Calculated properties

V3TeCl7 (P3m1); r2SCAN+U+rVV10; atomic volume: 24 Å3/atom
tetragonal TiTaRe (I4mm); r²SCAN; atomic volume: 16 Å3/atom
MnHf3N4 (Pm-3m); r²SCAN; atomic volume: 11 Å3/atom
orthorhombic BaPBr (Cmcm); PBE; atomic volume: 32 Å3/atom
cubic AcPtSb (P213); r²SCAN; atomic volume: 29 Å3/atom
trigonal CsFeMo2O8 (P-3); r2SCAN+U; atomic volume: 18 Å3/atom
orthorhombic Li3AuS2 (Ibam); PBE; atomic volume: 17 Å3/atom; vs observed: volume = 17.04 Å³/atom (153 K, diffraction)
K4WO4Te (Cm); r2SCAN+rVV10; atomic volume: 30 Å3/atom
rhombohedral CuScP2Se6 (R3); rVV10; atomic volume: 25 Å3/atom
Rh2O3(II)-type Fe2O3; HSE06; atomic volume: 10 Å3/atom; vs observed: Fe2O3 (R-3c): volume = 10.06 Å³/atom (diffraction)
Cs2MgMnF6 (R-3m); r2SCAN+U; atomic volume: 16 Å3/atom
rhombohedral SrCO3 (R3m); r²SCAN; atomic volume: 13 Å3/atom; vs observed: SrCO3 (Pnma): volume = 12.84 Å³/atom (diffraction)
Mo5O14Cl2 (Cm); r²SCAN; atomic volume: 15 Å3/atom
KCuF4 (I4/mcm); r²SCAN; atomic volume: 15 Å3/atom
triclinic CmBO3 (P-1); r²SCAN; atomic volume: 13 Å3/atom
Gd2MoO5 (C2/m); PBE; atomic volume: 14 Å3/atom
monoclinic EuTcH8 (C2/m); r²SCAN; atomic volume: 8 Å3/atom
orthorhombic Rb2CuP (Cmcm); r2SCAN+rVV10; atomic volume: 28 Å3/atom
orthorhombic RbTbCdTe3 (Cmcm); r²SCAN; atomic volume: 37 Å3/atom
SbH3 (P213); r2SCAN+D4; atomic volume: 18 Å3/atom
rhombohedral Au2CdSn7 (R3m); PBEsol; atomic volume: 29 Å3/atom
K3Cu3PN (R3m); HSEsol; atomic volume: 21 Å3/atom
tetragonal GdRh2SiB (I4mm); PBE; atomic volume: 15 Å3/atom
CsBiF6 (R-3); r2SCAN+rVV10; atomic volume: 18 Å3/atom; vs observed: volume = 18.78 Å³/atom (diffraction)